Computed values

Crystal & Space group & System & Method & Remark & Result & measured \\
\hline
CdGe$_2$Se$_6$Sn$_3$ & C2/m & - & PBEsol & - & formation energy -0.3 eV/atom & - \\
MgLa$_2$HfO$_6$ (magnesium lanthanum hafnium oxide) & R$\bar{3}$ & - & r2SCAN-L & - & volume 13 Å³/atom & - \\
FeSi2 & P4/mmm & - & GAM & - & volume 12 Å³/atom & volume = 12.47 Å³/atom (diffraction) \\
ZrNi$_4$Sn intermetallic & F$\bar{4}$3m & - & LDA & without LO-TO splitting & highest zone-center phonon 376 cm-1 & - \\
CsRb2TaSe4 & I-42m & - & optB88-vdW & - & electron effective mass 0.85 m_e & - \\
cubic indium phosphide & F$\bar{4}$3m & under biaxial strain of -2% in the (110) plane & LDA & - & volume 24 Å³/atom & unstrained InP (F-43m): volume = 25.41 Å³/atom (diffraction) \\
Ba2Ca2Au4AsP3 & Cm & - & HSE06 & - & volume 24 Å³/atom & - \\
ScInO$_3$ (scandium indium oxide) & Pna2$_1$ & - & PBEsol & - & formation energy -2.6 eV/atom & - \\
Zr4W & I4/m & - & r2SCAN & without LO-TO splitting & highest zone-center phonon 195 cm-1 & - \\
Y$_2$In$_2$Se (yttrium indium selenide) & R$\bar{3}$m & - & HSE12 & - & calculated band gap 0.0 eV & - \\
Sc2PbTiO6 & R3 & +2.4% biaxial strain in the (0001) plane & r2SCAN & - & lattice constant a 5.567 Å; lattice constant c 14.29 Å; density 5.727 g/cm³; mean distance to the nearest neighbour 2.060 Å; shortest distance from Ti to its first shell of neighbours 1.956 Å; longest distance from Ti to its first shell of neighbours 2.068 Å & - \\
CdAu$_2$Sn intermetallic & Fm$\bar{3}$m & - & HSE06 & - & volume 20 Å³/atom & - \\
WMoTaC3 & P-6 & - & HISS & - & density of states within about 0.2 eV of the Fermi level 0.281 states/eV per atom & - \\
hR24-tungsten triboride & - & - & optB88-vdW & - & volume 9 Å³/atom & - \\
Li$_3$IrO$_4$ (lithium iridium oxide) & Cmmm & - & PBEsol & not the ground state & density of states within about 0.2 eV of the Fermi level 0.217 states/eV per atom; shear modulus (Hill average) 51.55 GPa; Young's modulus (Hill average) 131.7 GPa; largest spin moment on one atom 0.792 μB; Poisson's ratio (Hill average) 0.277; longitudinal speed of sound in a polycrystal 5.101 km/s & - \\
Hf$_2$SSe$_5$Sn & Cm & under uniaxial strain of +1% in the [010] direction & rVV10 & without LO-TO splitting & highest zone-center phonon 281 cm-1 & - \\